According to GFN1-xTB (tight binding), In6As5Sb [Pmm2] has a cell volume per atom of 29.1 Å^3/atom. At the r²SCAN+D3(BJ)-ATM level, GeSi$_{5}$N$_{8}$ [F-43m] (-0.8% uniaxial deformation along [111]) shows a cell volume per atom of 8.4 Å^3/atom. At the r²SCAN level, NaKO [P4/nmm] shows a cell volume per atom of 16.1 Å^3/atom. According to r²SCAN, AgPdSc$_{2}$ [Fm-3m] has a cell volume per atom of 18.8 Å^3/atom. According to HSE, cadmium chloride (CdCl$_{2}$) [P4$_{2}$/mnm] has a cell volume per atom of 25.9 Å^3/atom. As measured, CdCl2 (R-3m) has a volume of 24.94 Å³/atom (diffraction). According to LDA, GaNi$_{4}$Y [Cmmm] has a cell volume per atom of 13.1 Å^3/atom. According to GGA-PBEsol, Cr3VCN [Imm2] has a cell volume per atom of 9.7 Å^3/atom. According to MS-B86bl, ZnPd$_{3}$Mg$_{2}$ [P4/mmm] has a cell volume per atom of 15.2 Å^3/atom. At the GGA-PBEsol level, LuVN2 [P63/mmc] shows a cell volume per atom of 10.3 Å^3/atom. At the r²SCAN level, Ca2IrZn6 [P-3m1] shows a cell volume per atom of 17.7 Å^3/atom. According to GGA-PBEsol, MgLi2SnTe4 [I-4] has a cell volume per atom of 32.2 Å^3/atom. According to PET-OMAD-S (machine-learned potential), AlZnSc$_{2}$ [Cmmm] has a cell volume per atom of 18.4 Å^3/atom. According to GGA-PBEsol, GaAlAg$_{2}$O$_{4}$ [P-3m1] (superlattice with 1/1 periodicity) has a cell volume per atom of 11.4 Å^3/atom. According to r²SCAN, strontium zinc tungstate (Sr$_{2}$ZnWO$_{6}$) [I4/m] has a cell volume per atom of 12.5 Å^3/atom. In the lab, Sr2ZnWO6 (Fm-3m) shows a volume of 12.59 Å³/atom (diffraction). According to PET-MAD-S 1.6 (machine-learned potential), VTi$_{2}$C$_{2}$Si [P3m1] has a cell volume per atom of 11.5 Å^3/atom. According to LDA, indium monoselenide (InSe) [Pnnm] (remark: doubtful: it relaxed to a cell whose proportions differ from the given one's by over 8%) has a cell volume per atom of 24.8 Å^3/atom. According to PET-MAD-S 1.6 (machine-learned potential), Hg2ZnSTe2 [Cm] has a cell volume per atom of 29.6 Å^3/atom. According to LAK, Cu3N [Pm-3m] (+2.25% biaxial strain in the (001) plane) has a cell volume per atom of 15.0 Å^3/atom. When unstrained Cu3N (Pm-3m) is measured, the volume is 13.87 Å³/atom (diffraction). At the optB86b-vdW level, AlPd$_{2}$Y [P6$_{3}$/mmc] (pressure: 9 GPa) shows a cell volume per atom of 17.3 Å^3/atom. At the PET-OMAD-S (machine-learned potential) level, Ta2NbGa2 [P4/mbm] shows a cell volume per atom of 16.3 Å^3/atom. According to rVV10, Hf2SnS2Se4 [P3m1] (-1% uniaxial strain along [11-20]) has a cell volume per atom of 25.0 Å^3/atom. According to r²SCAN+rVV10, NiZrHfS$_{4}$ [Cm] has a cell volume per atom of 18.8 Å^3/atom. According to r²SCAN, Ag$_{2}$AcBSe$_{3}$S [P1] has a cell volume per atom of 22.3 Å^3/atom. At the r²SCAN level, LaGaAl3 [Fmm2] shows a cell volume per atom of 20.7 Å^3/atom. According to MACE-MPA-0 (machine-learned potential), GaZnIr$_{2}$ [P4/mmm] has a cell volume per atom of 14.0 Å^3/atom. At the r²SCAN+rVV10 level, B$_{4}$P$_{3}$N [Imm2] (+3% biaxial strain parallel to (010)) shows a cell volume per atom of 15.6 Å^3/atom. According to GGA-PBEsol, Ca$_{2}$BeO$_{3}$ [Imm2] has a cell volume per atom of 11.3 Å^3/atom. At the GGA-PBEsol level, K$_{2}$H$_{6}$GeO$_{6}$ [R-3] shows a cell volume per atom of 9.5 Å^3/atom. According to GGA-PBEsol, NaAuCdSiS2Se2 [P1] has a cell volume per atom of 23.6 Å^3/atom. At the GGA-PBEsol level, Al2BP3 [P3m1] (at 6 GPa) shows a cell volume per atom of 16.5 Å^3/atom. At the r²SCAN+D3(BJ) level, Al2Ga2TeSSe4 [Pm] shows a cell volume per atom of 23.3 Å^3/atom. At the TM level, GaAlSrPo$_{4}$ [I222] shows a cell volume per atom of 34.2 Å^3/atom.